Crystal, Symmetry, System, Theory, Remark, Static dielectric constant ε_0, experiment
orthorhombic zirconium molybdate, -, +1.6% biaxial strain in the (001) plane, r2SCAN meta-GGA, -, 11.8, -
YAlO3, P3m1, -, GAM, -, 11.2, YAlO3 (Pnma): static permittivity 16 (298 K)
BeAg₂GeS₄, I-42m, -, DFT (PBEsol), doubtful, 10.5, -
M'-lutetium tantalate, P2/c, -1.2% biaxial strain in the (100) plane, DFT (PBEsol), -, 17.5, "unstrained LuTaO4 (M'-type fergusonite, P2/a, P2/c): static permittivity 16.2 (ceramic, 300 K, infrared reflectivity fit)"
KBaAs, F-43m, -, DFT (PBEsol), doubtful, 10.4, -
Rb4AuBr2Cl, P2/m, -, DFT (PBEsol), -, 5.7, -
AgHgBiF₆, P3, -, DFT (PBEsol), -, 24.7, -
YTeF, P6₃mc, on the lattice of YSeF, r2SCAN meta-GGA, -, 11.6, -